Relaxed structures from a DFT study of interstitial Pt in Dy2O3 (Ia-3)

They can include metastable forms and reference structures, such as a clean host or a free molecule. Learned potentials proposed many of the starting structures, and made any amorphous part.

A periodic cell (Dy32O48Pt, charge +1, net moment 1 μB), relaxed in DD-RSH-CAM:
81
Lattice="0 0 -10.5989 0 10.5989 0 10.5989 0 0" pbc="T T T"
Dy 0.019 0.008 -10.593
Dy 5.321 0.022 -10.563
Dy 7.99 2.322 -10.595
Dy 2.662 3.004 -10.582
Dy 5.327 5.28 -10.551
Dy 7.982 7.595 -10.569
Dy 2.645 8.309 -10.558
O 3.823 1.386 -9.545
O 6.84 3.926 -9.536
O 1.498 6.677 -9.541
O 9.132 9.222 -9.548
O 9.583 1.505 -9.226
O 1.065 3.822 -9.216
O 6.376 6.789 -9.189
O 4.265 9.123 -9.21
O 6.715 1.035 -9.107
O 9.245 6.338 -9.09
O 1.385 9.572 -9.083
O 3.962 4.248 -9.035
Dy 5.342 2.597 -8.335
Dy 0.02 7.952 -8.296
Dy 8.322 0 -7.956
Dy 2.981 0.035 -7.95
Dy 2.308 5.301 -7.944
Dy 7.665 5.285 -7.944
Dy 0.024 2.656 -7.61
Dy 5.308 7.981 -7.645
O 1.387 1.06 -6.77
O 9.263 4.237 -6.776
O 6.698 9.554 -6.794
O 6.495 3.647 -6.745
O 3.972 6.307 -6.689
O 1.026 6.776 -6.681
O 9.614 9.12 -6.676
O 4.287 1.566 -6.629
O 9.136 1.354 -6.352
O 3.76 9.272 -6.383
O 1.538 3.924 -6.334
O 6.827 6.667 -6.32
Dy 5.219 4.781 -5.5
Dy 0.014 0.02 -5.279
Dy 5.298 0.003 -5.305
Dy 2.614 2.279 -5.26
Dy 8.028 2.918 -5.267
Dy 0.022 5.282 -5.277
Dy 2.543 7.689 -5.323
Dy 8.079 8.328 -5.301
Pt 5.486 7.292 -4.877
O 9.125 6.674 -4.257
O 6.808 1.32 -4.227
O 3.747 3.918 -4.179
O 1.459 9.252 -4.236
O 1.042 1.493 -3.895
O 9.559 3.801 -3.907
O 6.629 4.171 -3.863
O 6.372 9.051 -3.871
O 3.938 1.026 -3.787
O 1.357 6.336 -3.792
O 9.238 9.558 -3.789
O 3.928 7.244 -3.645
Dy 0.006 7.937 -2.963
Dy 5.297 2.605 -2.924
Dy 8.245 5.309 -2.681
Dy 7.645 0.002 -2.608
Dy 2.986 5.354 -2.589
Dy 2.318 10.584 -2.621
Dy 0.02 2.67 -2.288
Dy 5.31 7.99 -2.082
O 9.251 1.054 -1.494
O 1.398 4.282 -1.478
O 6.682 6.327 -1.442
O 9.54 6.784 -1.375
O 1.055 9.095 -1.353
O 3.926 9.607 -1.408
O 6.374 1.501 -1.346
O 4.269 3.815 -1.341
O 9.104 3.945 -1.062
O 1.517 1.386 -1.028
O 6.835 9.253 -0.98
O 3.829 6.668 -0.926
Dy 0.001 5.305 -0.004

A periodic cell (Dy32O48Pt), relaxed in DD-RSH-CAM with forces of up to 0.24 eV/Å left:
81
Lattice="0 0 -10.5989 0 10.5989 0 10.5989 0 0" pbc="T T T"
Dy 2.619 2.958 -10.579
O 3.891 1.392 -9.603
O 6.779 3.933 -9.558
O 1.486 6.617 -9.573
O 9.015 9.207 -9.565
O 9.469 1.55 -9.264
O 4.284 9.065 -9.261
O 1.224 9.297 -9.347
O 1.028 3.808 -9.224
O 6.325 6.777 -9.232
O 6.639 1.032 -9.106
O 3.915 4.248 -9.102
O 9.185 6.293 -9.129
Dy 5.325 2.692 -8.306
Dy 10.514 7.86 -8.277
Dy 2.301 5.3 -7.95
Dy 7.575 5.299 -7.95
Dy 3.407 10.598 -7.951
Pt 0.903 0.001 -7.949
Dy 8.276 0 -7.95
Dy 10.512 2.741 -7.624
Dy 5.324 7.908 -7.594
O 9.185 4.307 -6.77
O 3.915 6.35 -6.798
O 6.639 9.567 -6.795
O 6.324 3.823 -6.667
O 1.027 6.792 -6.675
O 1.22 1.306 -6.551
O 4.282 1.533 -6.641
O 9.468 9.05 -6.636
O 9.014 1.393 -6.335
O 1.486 3.983 -6.328
O 6.779 6.666 -6.343
O 3.89 9.207 -6.297
Dy 7.922 3.015 -5.286
Dy 5.271 5.311 -5.291
Dy 10.591 5.312 -5.286
Dy 2.619 7.641 -5.321
Dy 7.917 8.273 -5.284
Dy 5.327 0.01 -5.239
Dy 10.508 0.024 -5.222
Dy 2.631 2.357 -5.241
O 1.46 9.249 -4.274
O 6.792 1.393 -4.226
O 3.798 3.952 -4.232
O 9.075 6.666 -4.248
O 1.039 1.502 -3.862
O 9.542 3.805 -3.923
O 4.222 6.808 -3.939
O 6.325 9.108 -3.917
O 3.921 1.068 -3.788
O 6.645 4.27 -3.794
O 1.363 6.358 -3.804
O 9.185 9.535 -3.767
Dy 5.285 2.667 -2.975
Dy 10.581 7.941 -3.003
Dy 2.292 0.001 -2.651
Dy 7.586 0 -2.65
Dy 2.964 5.299 -2.651
Dy 8.274 5.3 -2.651
Dy 10.581 2.659 -2.298
Dy 5.285 7.932 -2.327
O 9.185 1.064 -1.534
O 1.362 4.242 -1.496
O 6.645 6.329 -1.506
O 3.921 9.531 -1.514
O 6.325 1.492 -1.385
O 4.222 3.791 -1.362
O 9.542 6.794 -1.378
O 1.039 9.097 -1.439
O 9.075 3.934 -1.053
O 3.797 6.647 -1.07
O 6.792 9.206 -1.075
O 1.46 1.35 -1.027
Dy 2.631 8.242 -0.061
Dy 5.327 10.589 -0.063
Dy 10.508 10.575 -0.079
Dy 7.918 2.327 -0.016
Dy 5.271 5.289 -0.01
Dy 10.591 5.288 -0.014
Dy 7.923 7.585 -0.016

A periodic cell (Dy32O48Pt, charge -1, net moment 1 μB), relaxed in DD-RSH-CAM:
81
Lattice="0 0 -10.5989 0 10.5989 0 10.5989 0 0" pbc="T T T"
Dy 10.577 0.012 -10.586
Dy 5.188 10.589 -10.591
O 3.751 1.385 -9.57
O 6.809 3.932 -9.543
O 9.053 9.256 -9.545
O 1.489 6.716 -9.393
O 9.489 1.535 -9.277
O 1.05 3.849 -9.306
O 4.209 9.1 -9.255
O 9.221 6.369 -9.161
O 6.344 6.807 -9.233
O 6.623 1.056 -9.13
O 3.92 4.253 -9.13
O 1.308 9.567 -9.12
Dy 5.272 2.672 -8.314
Dy 10.558 7.942 -8.298
Dy 8.234 0.023 -7.981
Dy 2.308 5.31 -7.976
Dy 7.608 5.334 -7.992
Dy 2.959 10.585 -8.023
Dy 10.565 2.722 -7.716
Dy 5.268 7.969 -7.663
O 1.372 1.125 -6.923
O 9.178 4.249 -6.861
O 3.93 6.367 -6.828
O 6.638 9.563 -6.819
O 4.231 1.502 -6.723
O 6.308 3.843 -6.7
O 0.998 6.821 -6.698
O 9.509 9.132 -6.638
O 9.101 1.397 -6.418
O 1.443 3.942 -6.424
O 6.812 6.716 -6.351
O 3.76 9.247 -6.395
Dy 0.098 0.071 -5.507
Dy 5.23 0.02 -5.361
Dy 2.654 2.395 -5.364
Dy 10.553 5.312 -5.381
Dy 2.62 7.596 -5.355
Dy 7.913 2.99 -5.343
Dy 5.269 5.341 -5.305
Dy 7.923 8.281 -5.315
O 6.665 1.444 -4.318
O 3.78 3.981 -4.314
O 9.135 6.736 -4.253
O 1.446 9.203 -4.294
O 1.09 1.558 -4.051
O 9.5 3.82 -3.998
O 1.436 6.192 -4.05
O 6.354 9.142 -3.961
O 3.901 1.082 -3.85
O 4.233 6.849 -3.939
O 6.639 4.284 -3.845
Dy 5.196 2.752 -3.043
Pt 9.758 10.233 -2.961
Dy 0.236 7.649 -2.841
Dy 2.264 0.032 -2.702
Dy 8.262 5.309 -2.678
Dy 7.233 0.116 -2.623
Dy 2.898 5.419 -2.549
Dy 10.555 2.64 -2.407
Dy 5.283 7.942 -2.307
O 1.361 4.058 -1.606
O 3.883 9.577 -1.567
O 9.09 1.032 -1.533
O 6.666 6.339 -1.53
O 4.211 3.862 -1.39
O 1.48 6.673 -1.421
O 9.386 6.79 -1.404
O 0.991 9.258 -1.404
O 6.205 1.6 -1.349
O 1.432 1.368 -1.076
O 9.098 3.92 -1.116
O 4.008 6.733 -0.968
O 6.688 9.258 -1.02
Dy 0.135 5.427 -0.17
Dy 2.611 2.984 -0.056
Dy 2.522 8.179 -0.136
Dy 7.907 2.365 -0.023
Dy 5.319 5.299 -0.019
Dy 7.922 7.639 -0.033

A periodic cell (Dy32O48Pt, charge -2), relaxed in DD-RSH-CAM:
81
Lattice="0 0 -10.5989 0 10.5989 0 10.5989 0 0" pbc="T T T"
Dy 5.187 0.002 -10.577
Dy 7.911 2.387 -10.591
O 3.743 1.39 -9.562
O 9.038 9.248 -9.555
O 6.79 3.965 -9.509
O 1.497 6.715 -9.403
O 9.493 1.525 -9.251
O 1.048 3.851 -9.31
O 4.217 9.101 -9.251
O 9.224 6.365 -9.174
O 6.354 6.819 -9.234
O 6.618 1.065 -9.103
O 3.912 4.25 -9.137
O 1.297 9.576 -9.144
Dy 5.267 2.68 -8.3
Dy 10.561 7.945 -8.318
Dy 8.248 0.021 -7.97
Dy 2.31 5.31 -7.984
Dy 7.615 5.354 -7.97
Dy 2.953 10.579 -8.027
Dy 10.578 2.7 -7.711
Dy 5.301 7.982 -7.646
O 1.392 1.128 -6.923
O 9.185 4.236 -6.867
O 3.957 6.355 -6.846
O 6.657 9.582 -6.785
O 4.229 1.505 -6.714
O 6.318 3.841 -6.688
O 1.003 6.818 -6.71
O 9.521 9.119 -6.685
O 9.126 1.385 -6.409
O 1.457 3.94 -6.429
O 3.782 9.239 -6.413
O 6.824 6.733 -6.333
Dy 0.126 0.005 -5.497
Dy 2.648 2.389 -5.354
Dy 10.555 5.299 -5.388
Dy 2.65 7.576 -5.368
Dy 5.228 0.019 -5.339
Dy 7.924 2.966 -5.34
Dy 5.295 5.348 -5.298
Dy 7.98 8.347 -5.243
O 6.654 1.457 -4.298
O 3.785 3.985 -4.317
O 9.135 6.684 -4.279
O 1.584 9.199 -4.326
O 1.448 6.181 -4.07
O 1.079 1.544 -4.048
O 9.498 3.802 -3.998
O 4.244 6.839 -3.931
O 6.307 9.165 -3.937
O 3.895 1.097 -3.836
O 6.645 4.279 -3.839
Pt 9.606 10.048 -3.174
Dy 5.192 2.759 -3.034
Dy 0.239 7.66 -2.888
Dy 2.248 0.023 -2.709
Dy 8.267 5.309 -2.685
Dy 7.244 0.147 -2.578
Dy 2.893 5.42 -2.548
Dy 10.514 2.597 -2.395
Dy 5.279 7.959 -2.301
O 1.347 4.044 -1.618
O 3.879 9.591 -1.553
O 6.662 6.341 -1.535
O 9.044 1.125 -1.442
O 4.197 3.876 -1.385
O 1.482 6.676 -1.431
O 9.396 6.799 -1.425
O 0.983 9.255 -1.423
O 6.179 1.64 -1.31
O 1.414 1.361 -1.074
O 9.094 3.956 -1.102
O 4.004 6.742 -0.962
O 6.678 9.264 -0.999
Dy 0.136 5.428 -0.189
Dy 10.511 0.007 -0.055
Dy 2.596 2.977 -0.063
Dy 2.511 8.195 -0.146
Dy 5.314 5.309 -0.011
Dy 7.927 7.636 -0.05

A periodic cell (Dy32O48Pt, charge -3, net moment 1 μB), relaxed in DD-RSH-CAM with forces of up to 0.13 eV/Å left:
81
Lattice="0 0 -10.5989 0 10.5989 0 10.5989 0 0" pbc="T T T"
Dy 5.256 0.046 -10.587
Dy 7.87 2.365 -10.576
Dy 2.59 2.993 -10.531
Dy 5.07 5.473 -10.361
Dy 2.743 8.217 -10.45
O 1.233 6.741 -9.69
O 8.942 9.354 -9.676
O 3.734 1.373 -9.539
O 6.717 3.977 -9.493
O 9.496 1.574 -9.227
O 0.989 3.87 -9.204
O 9.12 6.308 -9.234
O 6.458 6.839 -9.157
O 4.319 9.306 -9.155
O 1.353 9.671 -9.207
O 6.611 1.108 -9.112
O 3.777 6.765 -9.103
O 3.808 4.115 -8.979
Dy 10.432 8.065 -8.66
Dy 5.24 2.654 -8.249
Dy 2.312 5.518 -8.012
Dy 8.199 0.059 -7.943
Dy 7.649 5.33 -7.899
Dy 2.938 10.555 -7.901
Dy 5.109 7.814 -7.663
Dy 10.59 2.688 -7.585
O 1.35 1.091 -6.792
O 9.409 9.213 -6.796
O 6.627 9.559 -6.807
O 9.19 4.178 -6.721
O 4.219 1.472 -6.637
O 6.331 3.761 -6.636
O 3.806 6.261 -6.517
O 9.096 1.359 -6.321
O 1.464 3.947 -6.293
O 6.692 6.632 -6.331
Pt 0.404 7.519 -6.304
O 3.822 9.211 -6.273
Dy 7.956 8.213 -5.385
Dy 0.055 10.478 -5.377
Dy 2.615 2.303 -5.282
Dy 7.907 2.933 -5.274
Dy 5.269 5.242 -5.259
Dy 5.304 10.562 -5.31
Dy 10.574 5.168 -5.16
Dy 2.767 7.681 -5.101
O 6.75 1.343 -4.221
O 3.768 3.869 -4.199
O 8.957 6.611 -4.109
O 1.541 9.252 -4.082
O 1.006 1.483 -3.931
O 9.421 3.748 -3.856
O 6.339 9.062 -3.945
O 9.212 9.527 -3.862
O 3.9 1.019 -3.765
O 4.338 6.698 -3.838
O 6.606 4.181 -3.749
O 1.35 6.311 -3.686
Dy 10.56 7.925 -2.968
Dy 5.24 2.628 -2.927
Dy 7.599 10.571 -2.675
Dy 2.281 0.002 -2.566
Dy 2.975 5.255 -2.609
Dy 8.15 5.282 -2.588
Dy 10.548 2.631 -2.321
Dy 5.268 7.951 -2.295
O 9.169 1.069 -1.519
O 1.319 4.21 -1.499
O 6.341 1.504 -1.371
O 6.555 6.349 -1.415
O 9.468 6.791 -1.373
O 3.895 9.55 -1.444
O 4.201 3.801 -1.274
O 0.938 9.118 -1.338
O 3.724 6.705 -1.175
O 9.037 3.904 -1.05
O 6.738 9.252 -1.081
O 1.438 1.409 -1.03
Dy 10.559 0.067 -0.04
Dy 10.518 5.271 -0.033
Dy 7.849 7.604 -0.04

A periodic cell (Dy32O48Pt, charge -4), relaxed in DD-RSH-CAM with forces of up to 0.15 eV/Å left:
81
Lattice="0 0 -10.5989 0 10.5989 0 10.5989 0 0" pbc="T T T"
Dy 5.255 0.05 -10.579
Dy 7.867 2.377 -10.573
Dy 2.589 2.997 -10.521
Dy 2.744 8.222 -10.445
Dy 5.075 5.477 -10.344
O 1.231 6.752 -9.71
O 8.928 9.365 -9.685
O 3.733 1.374 -9.537
O 6.726 3.987 -9.484
O 9.107 6.299 -9.289
O 9.494 1.579 -9.234
O 0.982 3.875 -9.208
O 1.364 9.71 -9.246
O 6.606 1.12 -9.112
O 3.777 6.766 -9.104
O 6.463 6.847 -9.146
O 4.327 9.306 -9.148
O 3.801 4.121 -8.97
Dy 10.429 8.075 -8.666
Dy 5.24 2.667 -8.242
Dy 2.284 5.549 -7.992
Dy 8.199 0.07 -7.943
Dy 7.708 5.375 -7.859
Dy 2.924 10.524 -7.883
Dy 5.106 7.805 -7.653
Dy 10.593 2.685 -7.587
O 1.36 1.101 -6.794
O 9.423 9.262 -6.813
O 6.639 9.552 -6.816
O 9.181 4.122 -6.714
O 4.227 1.466 -6.635
O 6.33 3.766 -6.63
O 3.8 6.256 -6.513
Pt 0.374 7.459 -6.353
O 9.098 1.354 -6.318
O 1.465 3.944 -6.294
O 6.665 6.635 -6.315
O 3.852 9.211 -6.253
Dy 8.019 8.174 -5.43
Dy 0.083 10.444 -5.405
Dy 2.619 2.302 -5.285
Dy 7.901 2.92 -5.275
Dy 5.258 5.243 -5.258
Dy 5.329 10.55 -5.311
Dy 10.563 5.16 -5.155
Dy 2.746 7.717 -5.111
O 6.75 1.337 -4.209
O 3.763 3.861 -4.192
O 8.938 6.606 -4.058
O 1.552 9.254 -4.061
O 1.018 1.484 -3.931
O 6.348 9.054 -3.944
O 9.225 9.52 -3.875
O 3.906 1.012 -3.763
O 9.384 3.734 -3.843
O 4.336 6.683 -3.832
O 6.591 4.176 -3.74
O 1.348 6.315 -3.685
Dy 10.557 7.919 -2.971
Dy 5.237 2.623 -2.922
Dy 7.607 10.555 -2.687
Dy 2.283 0.008 -2.561
Dy 2.975 5.262 -2.612
Dy 8.133 5.275 -2.577
Dy 10.549 2.632 -2.332
Dy 5.263 7.953 -2.306
O 9.167 1.074 -1.532
O 1.322 4.206 -1.505
O 6.342 1.503 -1.368
O 6.544 6.353 -1.408
O 9.467 6.796 -1.375
O 3.895 9.555 -1.437
O 4.203 3.802 -1.268
O 0.931 9.12 -1.344
O 3.723 6.708 -1.172
O 6.732 9.256 -1.086
O 1.435 1.416 -1.03
O 9.043 3.901 -1.048
Dy 10.551 0.067 -0.048
Dy 10.521 5.277 -0.042
Dy 7.846 7.607 -0.041

A periodic cell (Dy32O48Pt, charge -4, net moment 2 μB), relaxed in DD-RSH-CAM with forces of up to 0.17 eV/Å left:
81
Lattice="0 0 -10.5989 0 10.5989 0 10.5989 0 0" pbc="T T T"
Dy 5.263 0.044 -10.578
Dy 7.874 2.365 -10.573
Dy 2.586 2.994 -10.52
Dy 2.745 8.22 -10.459
Dy 5.069 5.476 -10.354
O 1.244 6.736 -9.74
O 8.921 9.365 -9.699
O 3.732 1.367 -9.536
O 6.72 3.981 -9.492
O 9.119 6.3 -9.258
O 9.499 1.581 -9.225
O 0.984 3.872 -9.198
O 6.461 6.845 -9.161
O 4.328 9.305 -9.151
O 1.359 9.673 -9.219
O 6.603 1.122 -9.116
O 3.777 6.768 -9.102
O 3.813 4.11 -8.98
Dy 10.442 8.052 -8.692
Dy 5.238 2.656 -8.242
Dy 2.298 5.527 -8.016
Dy 8.199 0.07 -7.949
Dy 7.658 5.339 -7.901
Dy 2.936 10.542 -7.895
Dy 5.111 7.811 -7.653
Dy 10.591 2.684 -7.567
O 9.409 9.24 -6.882
O 1.357 1.083 -6.787
O 6.627 9.564 -6.811
O 9.177 4.171 -6.725
O 4.22 1.465 -6.635
O 6.331 3.765 -6.635
O 3.805 6.245 -6.52
O 9.097 1.358 -6.318
O 1.457 3.953 -6.282
O 6.699 6.641 -6.339
Pt 0.34 7.573 -6.258
O 3.821 9.2 -6.273
Dy 8.024 8.206 -5.397
Dy 0.078 10.412 -5.373
Dy 2.609 2.304 -5.278
Dy 7.915 2.93 -5.273
Dy 5.278 5.257 -5.257
Dy 5.307 10.542 -5.307
Dy 10.547 5.213 -5.168
Dy 2.716 7.667 -5.11
O 6.744 1.345 -4.222
O 3.777 3.869 -4.202
O 8.856 6.584 -4.075
O 1.636 9.289 -4.035
O 1.023 1.484 -3.92
O 9.418 3.743 -3.854
O 6.346 9.062 -3.942
O 3.911 1.027 -3.761
O 4.33 6.698 -3.84
O 9.203 9.579 -3.839
O 6.6 4.172 -3.747
O 1.349 6.261 -3.635
Dy 10.564 7.922 -3.026
Dy 5.24 2.626 -2.928
Dy 7.591 10.573 -2.678
Dy 2.985 5.25 -2.606
Dy 8.133 5.264 -2.571
Dy 2.302 0.023 -2.541
Dy 10.552 2.626 -2.328
Dy 5.268 7.951 -2.306
O 9.161 1.077 -1.516
O 1.331 4.19 -1.493
O 6.338 1.509 -1.365
O 6.543 6.346 -1.41
O 9.465 6.787 -1.389
O 3.91 9.551 -1.434
O 4.207 3.792 -1.266
O 0.938 9.123 -1.349
O 3.733 6.705 -1.174
O 6.732 9.251 -1.083
O 1.424 1.416 -1.006
O 9.045 3.892 -1.042
Dy 10.526 5.272 -0.056
Dy 7.858 7.607 -0.052
Dy 10.547 0.051 -0.05

A periodic cell (Dy32O48Pt, charge +2), relaxed in HSE06:
81
Lattice="0 0 -10.5989 0 10.5989 0 10.5989 0 0" pbc="T T T"
Dy 2.619 3.016 -10.597
Dy 5.29 5.278 -10.595
Dy 10.566 5.306 -10.579
Dy 10.589 10.59 -10.59
Dy 5.199 0.098 -10.525
Dy 7.942 2.344 -10.545
Dy 2.621 8.308 -10.546
Dy 7.86 7.72 -10.429
O 1.455 6.678 -9.578
O 6.779 3.947 -9.55
O 9.098 9.255 -9.501
O 3.702 1.439 -9.444
O 0.985 3.84 -9.266
O 9.548 1.49 -9.224
O 3.935 4.309 -9.151
O 6.293 6.774 -9.225
O 4.224 9.128 -9.183
O 9.197 6.381 -9.112
O 1.357 9.563 -9.083
O 6.637 1.1 -9.04
Dy 5.261 2.681 -8.251
Dy 0.01 7.952 -8.274
Dy 2.311 5.307 -7.98
Dy 8.266 0.026 -7.933
Dy 7.615 5.267 -7.945
Dy 2.971 10.585 -7.898
Dy 0.021 2.613 -7.626
Dy 5.272 7.94 -7.604
O 9.244 4.193 -6.837
O 3.925 6.329 -6.794
O 6.684 9.51 -6.765
O 1.347 0.984 -6.727
O 6.333 3.803 -6.653
O 1.058 6.764 -6.694
O 9.588 9.118 -6.652
O 4.297 1.454 -6.612
O 1.58 3.854 -6.433
O 6.783 6.637 -6.377
O 9.102 1.346 -6.328
O 3.827 9.214 -6.299
Dy 0.083 5.194 -5.352
Dy 8.021 8.172 -5.448
Dy 10.592 0.015 -5.282
Dy 2.663 2.277 -5.281
Dy 7.939 2.949 -5.333
Dy 5.292 5.303 -5.288
Dy 2.661 7.584 -5.331
Dy 5.315 10.586 -5.298
O 9.239 6.535 -4.437
O 1.483 9.215 -4.262
O 6.803 1.336 -4.218
O 3.799 3.913 -4.25
O 9.564 3.716 -3.963
O 1.034 1.495 -3.908
O 1.439 6.264 -3.851
O 4.252 6.833 -3.908
O 3.942 0.987 -3.778
O 6.663 4.227 -3.796
O 6.541 8.95 -3.78
O 9.132 9.314 -3.633
Dy 5.273 2.642 -2.993
Dy 0.18 7.862 -3.037
Dy 8.332 5.164 -2.777
Dy 2.271 0.013 -2.635
Dy 3.011 5.28 -2.644
Pt 7.941 7.946 -2.64
Dy 7.549 0.13 -2.502
Dy 0.009 2.651 -2.286
Dy 5.102 8.03 -2.241
O 6.749 6.578 -1.646
O 9.219 1.066 -1.483
O 1.34 4.306 -1.501
O 9.34 6.942 -1.498
O 4.248 3.798 -1.371
O 1.03 9.059 -1.37
O 3.843 9.628 -1.428
O 6.317 1.577 -1.316
O 9.079 3.957 -1.06
O 1.483 1.38 -1.029
O 3.799 6.677 -1.017
O 6.641 9.356 -0.842

A periodic cell (Dy32O48Pt), relaxed in DD-RSH-CAM:
81
Lattice="0 0 -10.5989 0 10.5989 0 10.5989 0 0" pbc="T T T"
Dy 5.31 0.062 -10.572
Dy 5.289 5.24 -10.572
Dy 7.99 7.595 -10.574
Dy 2.609 8.305 -10.574
O 3.808 1.384 -9.573
O 6.79 3.917 -9.574
O 1.476 6.667 -9.574
O 9.122 9.233 -9.574
O 9.569 1.506 -9.253
O 1.029 3.795 -9.253
O 6.331 6.794 -9.259
O 4.267 9.106 -9.26
O 6.691 1.075 -9.106
O 3.907 4.226 -9.107
O 9.232 6.342 -9.12
O 1.366 9.558 -9.12
Dy 5.299 2.651 -8.312
Dy 0 7.95 -8.323
Dy 2.973 0.017 -7.982
Dy 8.313 0.015 -7.976
Dy 2.285 5.286 -7.977
Dy 7.625 5.285 -7.982
Dy 0 2.651 -7.624
Dy 5.299 7.95 -7.625
O 3.907 6.335 -6.884
O 6.691 9.565 -6.883
O 1.367 1.052 -6.824
O 9.232 4.249 -6.824
O 4.235 1.534 -6.713
O 6.363 3.767 -6.714
O 0.992 6.769 -6.714
O 9.606 9.131 -6.714
O 9.104 1.377 -6.357
O 1.494 3.923 -6.357
O 6.848 6.636 -6.431
O 3.75 9.264 -6.43
Dy 5.324 0.08 -5.39
Dy 5.274 5.221 -5.391
Dy 2.558 7.621 -5.386
Dy 8.039 8.278 -5.386
Dy 0.012 0.015 -5.308
Dy 2.641 2.298 -5.318
Dy 7.958 3.003 -5.318
Dy 10.586 5.286 -5.308
Pt 5.299 7.949 -4.399
O 6.803 1.44 -4.26
O 3.796 3.861 -4.26
O 9.107 6.676 -4.273
O 1.491 9.224 -4.273
O 3.992 6.548 -4.079
O 6.605 9.35 -4.075
O 1.057 1.497 -3.937
O 9.541 3.804 -3.937
O 3.949 1.027 -3.839
O 6.649 4.274 -3.84
O 1.315 6.326 -3.813
O 9.283 9.574 -3.814
Dy 5.299 2.65 -3.008
Dy 0 7.95 -2.998
Dy 7.657 0.062 -2.668
Dy 2.942 5.24 -2.668
Dy 8.258 5.321 -2.68
Dy 2.34 10.58 -2.68
Dy -0.001 2.651 -2.334
Dy 5.3 7.951 -1.883
O 9.25 1.07 -1.501
O 1.348 4.231 -1.502
O 6.367 1.515 -1.377
O 4.232 3.787 -1.378
O 6.693 6.296 -1.409
O 9.548 6.798 -1.384
O 1.05 9.102 -1.384
O 3.906 9.605 -1.409
O 1.508 1.362 -1.076
O 9.09 3.939 -1.077
O 3.764 6.639 -1.017
O 6.835 9.262 -1.016
Dy 0.01 0.01 -0.029
Dy 7.967 2.327 -0.014
Dy 2.631 2.974 -0.014
Dy 10.588 5.291 -0.03

A periodic cell (Dy32O48Pt, charge +1, atomic moments summing to 1 μB), relaxed in r2SCAN with forces of up to 0.21 eV/Å left:
81
Lattice="0 0 -10.5989 0 10.5989 0 10.5989 0 0" pbc="T T T"
Dy 2.679 2.979 -10.58
Dy 2.696 8.254 -10.597
O 3.897 1.373 -9.606
O 6.815 3.916 -9.573
O 1.506 6.657 -9.564
O 9.104 9.199 -9.57
O 9.515 1.546 -9.283
O 4.328 9.068 -9.25
O 1.061 3.841 -9.248
O 6.352 6.767 -9.223
O 6.693 1.03 -9.12
O 3.947 4.245 -9.097
O 9.226 6.285 -9.122
O 1.441 9.53 -9.077
Dy 5.343 2.657 -8.311
Dy 0.005 7.824 -8.332
Dy 7.601 5.284 -7.95
Dy 3.216 10.586 -7.988
Dy 8.264 10.579 -7.987
Dy 2.339 5.295 -7.938
Dy 10.574 2.748 -7.693
Dy 5.327 7.911 -7.593
O 1.665 1.384 -7.252
Pt 0.418 10.406 -7.287
O 9.217 4.272 -6.778
O 3.924 6.353 -6.782
O 6.706 9.524 -6.792
O 4.375 1.468 -6.67
O 6.359 3.8 -6.677
O 1.041 6.771 -6.679
O 9.562 9.048 -6.659
O 9.19 1.335 -6.299
O 1.505 3.945 -6.337
O 6.804 6.653 -6.334
O 3.864 9.216 -6.324
Dy 2.713 2.316 -5.351
Dy 7.954 2.999 -5.29
Dy 0.018 5.281 -5.285
Dy 5.293 5.297 -5.307
Dy 2.616 7.655 -5.316
Dy 7.949 8.232 -5.28
Dy 5.347 10.573 -5.277
Dy 10.407 0.081 -4.766
O 6.857 1.342 -4.252
O 3.821 3.901 -4.282
O 9.118 6.632 -4.236
O 1.441 9.264 -4.157
O 1.126 1.561 -3.916
O 9.568 3.767 -3.922
O 4.237 6.793 -3.945
O 6.358 9.059 -3.925
O 3.961 1.034 -3.811
O 6.681 4.237 -3.822
O 1.394 6.337 -3.804
O 9.148 9.398 -3.637
Dy 5.316 2.639 -3.001
Dy 0.029 7.868 -2.917
Dy 3.012 5.279 -2.669
Dy 8.289 5.274 -2.654
Dy 2.376 0.007 -2.601
Dy 7.561 10.561 -2.599
Dy 0.035 2.684 -2.279
Dy 5.305 7.908 -2.322
O 9.266 1.011 -1.564
O 1.405 4.256 -1.494
O 6.672 6.313 -1.505
O 3.954 9.525 -1.499
O 6.352 1.477 -1.387
O 4.271 3.784 -1.384
O 9.549 6.757 -1.355
O 1.073 9.087 -1.316
O 9.127 3.91 -1.058
O 3.806 6.65 -1.053
O 1.512 1.364 -1.023
O 6.791 9.184 -1.037
Dy 10.59 0.006 -0.009
Dy 7.946 2.319 -0.036
Dy 0.018 5.279 -0.023
Dy 5.306 5.282 -0.006
Dy 7.942 7.574 -0.006
Dy 5.338 10.581 -0.024
